Computed values

We ran DFT (PBEsol) on TiV (space group P$\bar{6}$m2, #187) and found that its length of lattice vector a is 2.754 Å, its lattice constant c is 4.550 Å, its D$_{calc}$ is 5.488 g/cc and its mean nearest-neighbour (NN) spacing is 2.754 Å.
We ran DFT (PBEsol) on Cd3SeTe2 (space group I-4m2) (-0.8% biaxial strain in the (001) plane) and found that its length of lattice vector a is 4.471 Å, its lattice constant c is 19.20 Å, its D$_{calc}$ is 5.810 g/cc, its mean nearest-neighbour (NN) spacing is 2.729 Å, its min. Se–1NN distance is 2.665 Å and its longest Se–X distance (X = first-shell neighbor) is 2.665 Å.
We ran DFT (r2SCAN) on CSi$_3$ (space group P3m1, #156) ((0001) biaxial strain, ε = -0.5%) and found that its length of lattice vector a is 3.398 Å, its lattice constant c is 11.71 Å, its D$_{calc}$ is 2.730 g/cc, its mean nearest-neighbour (NN) spacing is 2.021 Å, its min. Si–1NN distance is 1.905 Å and its longest Si–X distance (X = first-shell neighbor) is 2.348 Å.
We ran DFT (PBEsol) on Co$_2$ZnSn (space group P4/mmm, #123) (ferromagnetic order) and found that its length of lattice vector a is 3.025 Å, its lattice constant c is 5.669 Å, its D$_{calc}$ is 9.665 g/cc and its mean nearest-neighbour (NN) spacing is 2.550 Å.
We ran PBE+U on K$_2$NiZnF$_6$ (space group P4/mmm, #123) and found that its length of lattice vector a is 4.095 Å and its lattice constant c is 8.207 Å.
When Mo$_4$SSe$_7$ (space group P3m1, #156) ((0001) biaxial strain, ε = -1%) is calculated with r2SCAN+D3(BJ), the length of lattice vector a is 3.252 Å, the lattice constant c is 25.95 Å, the D$_{calc}$ is 6.769 g/cc, the mean nearest-neighbour (NN) spacing is 2.499 Å, the min. Se–1NN distance is 2.516 Å and the longest Se–X distance (X = first-shell neighbor) is 2.523 Å.
When Sc$_3$In$_2$N$_5$ (space group R$\bar{3}$m, #166) (under uniaxial strain of +1% in the [0001] direction) is calculated with DFT (PBEsol), the length of lattice vector a is 3.215 Å, the lattice constant c is 39.57 Å, the D$_{calc}$ is 6.109 g/cc, the mean nearest-neighbour (NN) spacing is 2.266 Å, the min. In–1NN distance is 2.311 Å and the longest In–X distance (X = first-shell neighbor) is 2.314 Å.
We ran DFT (PBEsol) on Ta$_3$VO$_{10}$ (space group Pm, #6) ((001) biaxial strain, ε = +0.8%) and found that its length of lattice vector a is 3.910 Å and its unit-cell edge length b is 3.821 Å.
When ScAlN$_2$ (space group P3m1, #156) is calculated with DFT (PBEsol), the length of lattice vector a is 3.313 Å, the lattice constant c is 15.49 Å, the D$_{calc}$ is 3.382 g/cc and the mean nearest-neighbour (NN) spacing is 1.948 Å.
When rhodium silicide (space group P2$_1$/c, #14) ((001) biaxial strain, ε = -0.75%) is calculated with DFT (PBE), the length of lattice vector a is 4.573 Å, the unit-cell edge length b is 4.562 Å, the lattice constant c is 5.642 Å, the D$_{calc}$ is 8.133 g/cc, the mean nearest-neighbour (NN) spacing is 2.416 Å and the min. Rh–1NN distance is 2.416 Å. In experiments on RhSi (P21/c), a = 4.589, b = 4.573, c = 5.524 Å (powder, on the paper's own axes). In experiments on unstrained RhSi (B20, P213), the density is 8.5 g/cm³ (X-ray density).
We ran DFT (PBEsol) on tetragonal SRO (space group I4/mcm, #140) ((001) biaxial strain, ε = +0.8%) and found that its length of lattice vector a is 5.526 Å, its lattice constant c is 7.861 Å, its D$_{calc}$ is 6.548 g/cc, its mean nearest-neighbour (NN) spacing is 2.087 Å, its min. Sr–1NN distance is 2.535 Å and its longest Sr–X distance (X = first-shell neighbor) is 3.031 Å. As measured, unstrained SrRuO3 (orthorhombic, Pnma) has a density of 6.484 g/cm³.
We ran DFT (PBEsol) on Al$_5$PAs$_4$ (space group I$\bar{4}$, #82) ((001) biaxial strain, ε = -3%) and found that its length of lattice vector a is 8.646 Å, its lattice constant c is 5.804 Å, its D$_{calc}$ is 3.563 g/cc, its mean nearest-neighbour (NN) spacing is 2.394 Å, its min. As–1NN distance is 2.431 Å and its longest As–X distance (X = first-shell neighbor) is 2.436 Å.
We ran DFT (PBEsol) on NaLiS$_2$ (space group P6$_3$/mmc, #194) ((0001) biaxial strain, ε = -1.5%) and found that its length of lattice vector a is 4.071 Å, its lattice constant c is 10.41 Å, its D$_{calc}$ is 2.091 g/cc, its mean nearest-neighbour (NN) spacing is 2.409 Å, its min. Li–1NN distance is 2.579 Å and its longest Li–X distance (X = first-shell neighbor) is 2.579 Å.
We ran DFT (PBE) on Ru2Co4NiPt (space group P2/m) (+1.5% biaxial strain in the (010) plane) and found that its length of lattice vector a is 4.529 Å, its unit-cell edge length b is 2.582 Å, its lattice constant c is 8.782 Å, its D$_{calc}$ is 11.33 g/cc, its mean nearest-neighbour (NN) spacing is 2.569 Å and its min. Pt–1NN distance is 2.582 Å.
When Cd$_5$S$_3$Se$_2$ (space group R3m, #160) is calculated with DFT (PBEsol), the length of lattice vector a is 4.188 Å, the lattice constant c is 51.39 Å, the D$_{calc}$ is 5.208 g/cc, the mean nearest-neighbour (NN) spacing is 2.543 Å, the min. Se–1NN distance is 2.605 Å and the longest Se–X distance (X = first-shell neighbor) is 2.634 Å.
When NaLaHf$_2$O$_6$ (space group P4/mmm, #123) (at 12 gigapascals) is calculated with DFT (PBE), the length of lattice vector a is 3.992 Å, the D$_{calc}$ is 7.867 g/cc, the mean nearest-neighbour (NN) spacing is 2.163 Å and the average Hf-site bond length (6 nearest neighbors) is 2.023 Å.